rhombohedral BiI3, based on the r²SCAN-rVV10 crystal structure
functional: CAM-B3LYP
calculated least direct gap: 5.50 eV
measured: smallest direct gap = 1.96 eV (single crystal, spectroscopic ellipsometry)

cesium silver fluoride Cs2AgF4 (space group Cmce, No. 64)
functional: MS2
volume: 21.5 Å³/atom
measured: Cs2AgF4 (I4/mmm): volume = 21.27 Å³/atom (diffraction)

C14 Os2Y
functional: DFT-PBE
spin moment of Os: 0.00 μB

rock-salt KI
functional: PBE0
Debye temperature: 130 K
measured: Debye temperature = 130.8 K (NaCl structure, from elastic constants, near 0 K)

barium thorium selenide Ba3ThSe7 (space group Imm2, No. 44)
functional: MS2
energy of formation: -1.77 eV/atom

K3SbS4 (space group Cmc21)
functional: rev-vdW-DF2
remark: without LO-TO splitting
top optical phonon: 356 cm-1
measured: highest zone-centre phonon = 390 cm⁻¹ (powder, Raman)

C15 Cr2Zr
functional: r²SCAN+rVV10
energy of formation: 0.12 eV/atom

CuBa2TeO6 (space group C2/m, No. 12)
functional: DFT (LDA)
lattice constant a: 10.050 Å
lattice constant b: 5.623 Å
lattice constant c: 10.046 Å
cell angle β: 108.14 degrees

B2 CoZr (space group Pm-3m, No. 221)
functional: optB86b-vdW
spin moment of Zr: 0.04 μB
spin moment of Co: 0.85 μB

BiBa6B3S12 (space group P21/c, No. 14)
functional: vdW-DF2
energy of formation: -1.61 eV/atom

rutile MgF2 (space group P42/mnm, No. 136)
functional: DFT-HSE06
energy of formation: -3.69 eV/atom
measured: formation enthalpy = -3.8811 eV/atom (298 K)

olivine NiLiPO4
functional: HSE06+D3
remark: D3 may have made this false
highest phonon at Γ with LO-TO splitting: 1210 cm⁻¹

olivine Co2SiO4
functional: optB86b-vdW
lattice constant a: 10.021 Å
lattice constant b: 5.910 Å
lattice constant c: 4.852 Å
measured: a = 10.287, b = 5.989, c = 4.778 Å (55 K, diffraction, on the paper's own axes)

B4C (space group Cm, No. 8)
functional: r²SCAN+rVV10
lattice constant a: 8.746 Å
lattice constant b: 5.590 Å
lattice constant c: 5.040 Å
cell angle β: 118.78 degrees

CdCl2-type NiI2 (space group R-3m, No. 166)
functional: revPBE+D3
remark: D3 may have made this false
calculated least direct gap: 0.64 eV
measured: NiI2 (P-3m1): band gap = 2.3 eV (film, 1 layer, scanning tunnelling spectroscopy)

AlGdO3 perovskite
functional: DFT-r2SCAN
energy of formation: -3.58 eV/atom
measured: formation enthalpy = -1785 kJ/mol (perovskite, 298 K)

barium gallium selenide Ba2GaSe4 (space group P21/c, No. 14)
functional: DFT (LDA)
energy of formation: -1.46 eV/atom

chalcopyrite ZnGeAs2 (space group I-42d)
functional: r²SCAN0
isotropic shear modulus: 47.4 GPa
isotropic Young's modulus: 118 GPa
isotropic Poisson's ratio: 0.240
elastic constant C11: 119 GPa
elastic constant C12: 52.7 GPa
elastic constant C13: 54.2 GPa

post-perovskite IrCaO3
functional: rev-vdW-DF2
lattice constant a: 3.187 Å
lattice constant b: 9.751 Å
lattice constant c: 7.295 Å
measured: a = 3.136, b = 9.882, c = 7.299 Å (205 K, diffraction, on the paper's own axes)

hexagonal CuSe
functional: optB88-vdW
lattice constant a: 4.034 Å
lattice constant c: 17.529 Å
measured: a = 3.976, c = 17.243 Å (B18)

alpha-quartz-type GaAsO4 (space group P3121, No. 152)
functional: r²SCAN+D3, Reuss's bound, as under hydrostatic pressure
bulk modulus: 38 GPa

L12 AuCu3
functional: rVV10
volume: 13.8 Å³/atom
measured: volume = 13.08 Å³/atom (diffraction)

silver chromium oxide Ag2CrO4 (space group Pnma, No. 62), structure relaxed at the r²SCAN level
functional: r²SCANh
calculated band gap: 2.20 eV
measured: band gap = 1.75 eV

SnP2S6 (space group R3, No. 146)
functional: PBE0
lattice constant a: 6.066 Å
lattice constant c: 22.094 Å
measured: a = 5.999, c = 19.424 Å (layered rhombohedral R3, hexagonal setting)